formula	space group	system	observed	theory	remark	result
ZnSc2InN	P4/mmm	-	-	HSE06	-	E_form -0.8 eV per atom
KNa2VO4	I-42m	-	-	HSE06	-	E_form -2.2 eV per atom
TaMo3Au2	Amm2	-	-	PBEsol	doubtful: the cell and its end members may not have kept one structure	energy relative to the composition-weighted average of Ta2Au and Mo2Au in their Fmmm forms -38.56 meV/atom
TaNb3AsBi3	Pmm2	+1.2% uniaxial strain along [010]	-	MACE-MPA-0 (machine-learned potential)	-	wavenumber of the lowest-lying optical phonon at the Brillouin zone centre (negative if imaginary) 29.40 1/cm
TiPtS2Se2	Cm	-	-	rev-vdW-DF2	-	wavenumber of the lowest-lying optical phonon at the Brillouin zone centre (negative if imaginary) 92.04 1/cm; directionally averaged lattice thermal conductivity κL at room temperature 10.45 W m⁻¹ K⁻¹; Tr(κL)/3 at room temperature with zero isotopic mass variance 10.66 W m⁻¹ K⁻¹
CoPdNi4	P3m1	+1.2% uniaxial strain along [11-20]	-	r2SCAN	-	unit-cell parameter a 2.539 angstrom; c-axis lattice parameter 12.26 angstrom; calculated density 9.630 g/cm^3; nearest-neighbor distance averaged over all atoms 2.459 angstrom; distance from palladium to the closest atom in its first coordination shell 2.539 angstrom; maximum first-shell bond length around palladium 2.654 angstrom
Ti3WZn2	P4/mmm	-	-	BLYP	-	DOS near EF (about ±0.2 eV) 0.897 states/eV per atom
beta-GaS	P63/mmc	-0.75% uniaxial strain along [0001]	unstrained GaS (P63/mmc): volume = 21.57 Å³/atom (diffraction)	rev-vdW-DF2	-	V/N 22 Å3/atom
B1 InN	-	+3% uniaxial deformation along [110]	-	HSE06	-	wavenumber of the lowest-lying optical phonon at the Brillouin zone centre (negative if imaginary) 218.1 1/cm
InGa6N4Sb3	Cm	-	-	PBEsol	-	DOS near EF (about ±0.4 eV) 0.242 states/eV per atom
CaMnBr5Cl	P1	-	-	rVV10	-	calculated band gap 0.6 eV
IrGaS	Pmn2_1	-	-	r2SCAN	-	E_form -0.5 eV per atom
TiSi4TaC6	P3m1	+1.2% biaxial strain parallel to (10-10)	-	r2SCAN+SOC	-	V/N 12 Å3/atom
In4As3Sb	R3m	-	-	HSE06	-	E_form -0.3 eV per atom
Cs6OPo2	P-3m1	-	-	PBEsol	-	conduction-band effective mass 0.23 m_e
IrPdCuGa	F-43m	-2% biaxial strain in the (001) plane	-	rSCAN	-	DOS near EF (about ±0.2 eV) 0.320 states/eV per atom; mean magnitude of the group velocity on the Fermi surface 6.251 10⁵ m/s; strain-induced change in total energy 6.159 meV/atom; mean in-plane stress σ∥ (positive = tensile) -3.306 GPa
ordered CGe0.5Si4.5	P3m1	-	-	OFR2	-	calculated band gap 0.0 eV
Co2NiAl	P4/mmm	at 3 GPa	-	r2SCAN+SOC	-	magnetic moment per atom 0.8 μ_B/atom
YScCu2Ga2	P-3m1	-	-	PBEsol	-	wavenumber of the lowest-lying optical phonon at the Brillouin zone centre (negative if imaginary) 82.34 1/cm; phonon-induced electrical resistivity parallel to the basal plane at room temperature 25.79 μΩ·cm; phonon resistivity ρph parallel to c at room temperature 27.22 μΩ·cm; dimensionless electron–phonon coupling λel-ph 0.359; electron MFP at room temperature 6.731 nm
LaAl2Si2	P-3m1	on the lattice of MgAl2Si2	-	sX-LDA	-	DOS near EF (about ±0.2 eV) 0.326 states/eV per atom
MgLa2GeO6	R-3	at 15 GPa	-	G0W0+BSE	-	refractive index at λ = 589 nm from the Bethe–Salpeter equation 2.083
MnO	Cmc2_1	-3% biaxial strain parallel to (001)	unstrained MnO (Fm-3m): band gap = 3.9 eV	HSE06	-	calculated band gap 1.9 eV
HfZr2Zn3Al6	C2/m	-	-	PET-MAD-S 1.6 (machine-learned potential)	-	V/N 17 Å3/atom
Ga4NAs2Sb	I-42m	-	-	HSE06	-	unit-cell parameter a 5.526 angstrom; c-axis lattice parameter 10.72 angstrom; calculated density 5.728 g/cm^3; nearest-neighbor distance averaged over all atoms 2.195 angstrom; distance from arsenic to the closest atom in its first coordination shell 2.458 angstrom; maximum first-shell bond length around arsenic 2.458 angstrom
Ga2AlBAs4	R3m	-	-	r2SCAN	-	V/N 21 Å3/atom
LuNbO4	P2/c	-	-	PBEsol	without LO-TO splitting	highest-frequency Γ mode without LO–TO splitting 794 1/cm
CaCrF6	R-3m	at the lattice parameters of SrCrF6	-	PBEsol	-	wavenumber of the lowest-lying optical phonon at the Brillouin zone centre (negative if imaginary) -106.7 1/cm
Sb3AlNAs3	Cm	-	-	PBEsol	-	wavenumber of the lowest-lying optical phonon at the Brillouin zone centre (negative if imaginary) 27.64 1/cm
BeO	P6_3/m	at 3 GPa	BeO (P63mc) at ambient pressure: band gap = 10.6 eV	DD-r2SCANH	-	calculated band gap 10.4 eV
Y3Zn2Al	P4/mmm	-	-	r2SCAN	without LO-TO splitting	highest-frequency Γ mode without LO–TO splitting 240 1/cm
TiMo2TaSi4	Pmm2	+3% uniaxial deformation along [010]	-	PET-OMAD-S (machine-learned potential)	-	V/N 15 Å3/atom
K2LiScI2Br4	I4/m	(110)-plane biaxial strain: +1.5%, cell clamped out of plane	-	PET-OMAD-S (machine-learned potential)	-	strain-induced change in total energy 1.845 meV/atom; mean in-plane stress σ∥ (positive = tensile) 0.609 GPa